Calculations on C15 NbCo$_2$ with PET-OMATPES (a learned potential that was trained on r2SCAN), at its own relaxed structure and not DFT's yield an average volume per atom of 13.1 Å³ per atom. When NbCo2 (Fd-3m) is measured, the volume is 12.95 Å³/atom (diffraction).
With revTPSS, we obtain for MgFe2O4 in Imma an average volume per atom of 10.5 Å³ per atom. Experiment gives MgFe2O4 (P4122) a volume of 9.98 Å³/atom (diffraction).
With PBEsol, we obtain for Y-124 (Ba$_2$YCu$_4$O$_8$) in Cmmm, orthorhombic an average volume per atom of 13.2 Å³ per atom. In experiments on it, the volume is 13.49 Å³/atom (295 K, diffraction).
With revTPSS, we obtain for bismuthinite (bismuth sulfide) an average volume per atom of 25.0 Å³ per atom. In the lab, Bi2S3 (Pnma) shows a volume of 25.11 Å³/atom (diffraction).
With revPBE, we obtain for BaSm$_2$Ti$_4$O$_{12}$ in Pm, monoclinic an average volume per atom of 12.9 Å³ per atom.
With HSE06+D3, we obtain for Tl2Te in C2/c an average volume per atom of 31.2 Å³ per atom. Measurements on it find a volume of 32.68 Å³/atom (293 K, diffraction).
With r2SCAN+D3, we obtain for spherocobaltite (cobalt carbonate) (remark: D3 may have made this false) an average volume per atom of 9.2 Å³ per atom. In experiments on it, the volume is 9.37 Å³/atom (diffraction).
With PBEsol, we obtain for Zr$_5$Ge$_3$ in P6$_3$/mcm, hexagonal an average volume per atom of 19.3 Å³ per atom.
Calculations on rhombohedral S in R-3 with HSE06+D3 yield an average volume per atom of 22.4 Å³ per atom. As measured, it has a volume of 24.10 Å³/atom (diffraction).
Calculations on B2 TiRu in Pm-3m with PBE0 yield an average volume per atom of 14.3 Å³ per atom. Experiment gives it a volume of 14.42 Å³/atom (diffraction).
Calculations on CeNiC2 in Amm2 with r2SCAN0 yield an average volume per atom of 13.4 Å³ per atom.
With r2SCAN0, we obtain for magnesium aluminate spinel an average volume per atom of 9.2 Å³ per atom. When it is measured, the volume is 9.42 Å³/atom (diffraction).